Computed values

| compound | space group | method | remark | maximum zone-center phonon frequency (no LO-TO splitting) [cm^-1] | measured |
|---|---|---|---|---|---|
| SrMgS2O8 | P-3m1 | HSE06 | without LO-TO splitting | 1234 | - |
| GeO2 | Pa-3 | PET-OMAD-S (machine-learned potential) | without LO-TO splitting | 685 | GeO2 (rutile, P42/mnm): highest zone-centre phonon 870 cm⁻¹ (single crystal, B2g, Raman) |
| vanadium(IV) sulfide | P6_3mc, no. 186 | rVV10 | not the ground state; doubtful; without LO-TO splitting | 422 | VS2 (P-3m1): highest zone-centre phonon 390 cm⁻¹ (powder, 5 K, far-infrared absorption in a CsI pellet) |
| InAlO3 | Cmc21 | rVV10 | without LO-TO splitting | 756 | - |
| Ca3Ta2O8 | R-3m, no. 166 | HSE06 | without LO-TO splitting | 933 | - |
| dimercury difluoride | I4/mmm, no. 139 | LDA | without LO-TO splitting | 351 | - |
| Au2CdSiTe4 | I-42m, no. 121 | vdW-DF-C09 | without LO-TO splitting | 332 | - |
| Zr3NbZn2 | P4/mmm, no. 123 | MACE-MPA-0 (machine-learned potential) | without LO-TO splitting | 173 | - |